Computed values

zinc blende cadmium(II) selenide in F-43m, cubic was studied in GGA-PBE, where its volume equals 29.6 Å³/atom. In experiments on CdSe (P63mc), the volume is 28.05 Å³/atom (diffraction).